DFT results

Crystal, Symmetry, experiment, Theory, Result
cubic elpasolite Rb₂NaLuF₆, -, -, r2SCAN, "highest vibration at Γ, without the longitudinal shift 512 cm⁻¹; frequency of the strongest Raman line 72 cm⁻¹; scattering efficiency of the strongest Raman line above 50 cm⁻¹ 14.7 10⁻⁹ per cm and steradian; scattering efficiency of all the Raman lines above 50 cm⁻¹, longitudinal ones aside 32.7 10⁻⁹ per cm and steradian; share of the strongest Raman line in the area of all above 50 cm⁻¹, longitudinal ones aside 45 %"
SrPdGe3, I4mm, -, r2SCAN, "highest vibration at Γ, without the longitudinal shift 218 cm⁻¹; lowest optical vibration 96 cm⁻¹; frequency of Sr in step with its own copies 106 cm⁻¹"
Ca1 Pt1 Si3 Y1, Imm2, -, r2SCAN, "highest vibration at Γ, without the longitudinal shift 448 cm⁻¹; lowest optical vibration 97 cm⁻¹; frequency of Ca with the other atoms held 181 cm⁻¹"
TiO(SeO4), C2/c, -, r2SCAN+rVV10, "highest vibration at Γ, without the longitudinal shift 1028 cm⁻¹"
pyrite-type silicon diphosphide, Pa-3, highest zone-centre phonon = 485 cm⁻¹ (Raman scattering), r2SCAN, "highest vibration at Γ, without the longitudinal shift 489 cm⁻¹; lowest optical vibration 184 cm⁻¹; root-mean-square frequency of the vibrations 327 cm⁻¹"
CsOCN, P4mm, -, r2SCAN, "highest vibration at Γ, without the longitudinal shift 2210 cm⁻¹; scattering efficiency of the strongest Raman line between 120 and 400 cm⁻¹ 0.0 10⁻⁹ per cm and steradian; scattering efficiency of all the Raman lines between 120 and 400 cm⁻¹, longitudinal ones aside 0.0 10⁻⁹ per cm and steradian"
BaMg2Al2N4, C2/m, -, r2SCAN, "highest vibration at Γ, without the longitudinal shift 779 cm⁻¹; frequency of the strongest infrared line 558 cm⁻¹; share of the strongest infrared line in the strength of all 29 %; strength of the strongest infrared line 2573 km/mol per formula unit; strength per volume of all the infrared lines 76.86 km/mol per Å³"
Al1 H6 Sc1, R-3, -, r2SCAN, "highest vibration at Γ, without the longitudinal shift 1879 cm⁻¹; frequency of the strongest Raman line 732 cm⁻¹; scattering efficiency of the strongest Raman line above 50 cm⁻¹ 2692.0 10⁻⁹ per cm and steradian; scattering efficiency of all the Raman lines above 50 cm⁻¹, longitudinal ones aside 4864.9 10⁻⁹ per cm and steradian; share of the strongest Raman line in the area of all above 50 cm⁻¹, longitudinal ones aside 55 %"
Na2BaFeH6, F-43m, -, r2SCAN, "highest vibration at Γ, without the longitudinal shift 1653 cm⁻¹; frequency of the strongest infrared line 1485 cm⁻¹; share of the strongest infrared line in the strength of all 79 %; strength of the strongest infrared line 6539 km/mol per formula unit; strength per volume of all the infrared lines 72.07 km/mol per Å³"
CaLaH5, I41md, -, r2SCAN, "highest vibration at Γ, without the longitudinal shift 1210 cm⁻¹; frequency of the strongest infrared line 702 cm⁻¹; share of the strongest infrared line in the strength of all 32 %; strength of the strongest infrared line 6206 km/mol per formula unit; strength per volume of all the infrared lines 231.26 km/mol per Å³"
Co1 Cs1 H5 Rb1, P2₁/m, -, r2SCAN, "highest vibration at Γ, without the longitudinal shift 1826 cm⁻¹; frequency of the strongest infrared line 1081 cm⁻¹; share of the strongest infrared line in the strength of all 38 %; strength of the strongest infrared line 3512 km/mol per formula unit; strength per volume of all the infrared lines 67.72 km/mol per Å³"
B2 K1 Na1 O4, R-3, -, r2SCAN, "highest vibration at Γ, without the longitudinal shift 1571 cm⁻¹; frequency of the strongest infrared line 1446 cm⁻¹; share of the strongest infrared line in the strength of all 42 %; strength of the strongest infrared line 1989 km/mol per formula unit; strength per volume of all the infrared lines 46.78 km/mol per Å³"